Computed values

PBE gives RbAlO2 (Fd-3m) a volume of 16.8 Å³ per atom. Experimentally, it has a volume of 15.47 Å³/atom (diffraction). SevenNet-l3i5 (machine-learned potential) predicts that orthorhombic AuAgSn$_{8}$ intermetallic (C222) (+1.5% (001) biaxial strain) has a volume of 26.8 Å³ per atom. PBE+U predicts that monoclinic NiSb$_{2}$VO$_{6}$ (P2$_{1}$/c) has a volume of 12.7 Å³ per atom. PBE+D3(BJ) gives trigonal SnMoS$_{2}$Se$_{2}$ (P3m1) (-0.8% (0001) biaxial strain) (remark: doubtful: the k-mesh, or the interpolation on it, may be too coarse) a volume of 20.6 Å³ per atom. PBE gives MoReS6 (P4/m) (at 6 GPa) a volume of 19.8 Å³ per atom. rev-vdW-DF2 predicts that trigonal Pb$_{8}$C$_{7}$Ge (P3m1) (under an applied pressure of 4 GPa) has a volume of 19.3 Å³ per atom. PET-MAD-S 1.6 (machine-learned potential) predicts that cubic MgAgZn$_{2}$ intermetallic (Fm-3m) (under an applied pressure of 4 GPa) has a volume of 15.2 Å³ per atom. PET-OMat-S (machine-learned potential) gives Ni (Fm-3m) (-1.5% uniaxial strain along [110]) a volume of 10.7 Å³ per atom. Measurements on unstrained Ni (Fm-3m) find a volume of 10.94 Å³/atom (293 K, diffraction). r2SCAN gives bcc iron a volume of 11.7 Å³ per atom. Measurements on it find a volume of 11.78 Å³/atom (298 K, diffraction). PBEsol+D3(BJ) gives BaCl2 (Pnma) a volume of 27.3 Å³ per atom. Experimentally, BaCl2 (Pnma) has a volume of 29.24 Å³/atom (diffraction). PBE predicts that beta-lithium metatitanate (+1% (100) biaxial strain) has a volume of 9.2 Å³ per atom. In experiments on unstrained Li2TiO3 (C2/c), the volume is 8.86 Å³/atom (diffraction). SevenNet-l3i5 (machine-learned potential) predicts that orthorhombic silver tin antimonide (Ag$_{6}$SnSb) (Pmm2) (+1% (001) biaxial strain) has a volume of 19.9 Å³ per atom. PET-MAD-S 1.6+D3(BJ) (machine-learned potential) gives cubic ordered LiBr$_{0.5}$Cl$_{0.5}$ (Fd-3m) a volume of 18.1 Å³ per atom. GFN1-xTB (tight binding) gives B2NAs (P3m1) a volume of 9.8 Å³ per atom. EAM (force field) predicts that hexagonal MoAl$_{5}$ intermetallic (P6$_{3}$22) has a volume of 17.0 Å³ per atom. As measured, it has a volume of 15.43 Å³/atom (diffraction). r2SCAN+rVV10 predicts that In4S3Te3 (C2/m) (-1% biaxial strain in the (100) plane) has a volume of 27.6 Å³ per atom. PBEsol gives Chevrel-phase NaMo$_{6}$Se$_{8}$ (-1.2% (0001) biaxial strain) a volume of 19.9 Å³ per atom. Experiment gives unstrained NaMo6Se8 (R-3) a volume of 20.66 Å³/atom (300 K, diffraction). PBE predicts that rhombohedral indium gallium aluminum oxide (InGa$_{2}$AlO$_{6}$) (R3) (R3 configuration, 46% heteroatomic pairs) has a volume of 10.5 Å³ per atom. SevenNet-0 (machine-learned potential) gives orthorhombic BaPd$_{2}$SbBi (Pmm2) (+1.2% (001) biaxial strain) a volume of 26.5 Å³ per atom. PET-OMAD-S (machine-learned potential) predicts that orthorhombic Ag$_{2}$Nb$_{3}$S$_{6}$Te (Amm2) (+1.5% (001) biaxial strain) has a volume of 19.4 Å³ per atom. rSCAN predicts that YHg (Pm-3m) (-2% biaxial strain in the (001) plane) has a volume of 25.1 Å³ per atom. Measurements on unstrained YHg (Pm-3m) find a volume of 24.96 Å³/atom (diffraction). revPBE gives cubic STO a volume of 12.4 Å³ per atom. Experiment gives it a volume of 11.91 Å³/atom (diffraction). PET-OMAD-S (machine-learned potential) predicts that orthorhombic Ag$_{3}$Sn (-1.6% (001) biaxial strain) has a volume of 17.9 Å³ per atom. Experimentally, unstrained Ag3Sn (Pmmn) has a volume of 18.49 Å³/atom (diffraction). PBEsol gives rhombohedral sodium bismuth sulfide (NaBiS$_{2}$) (R-3m) (+1.5% (0001) biaxial strain) a volume of 23.8 Å³ per atom.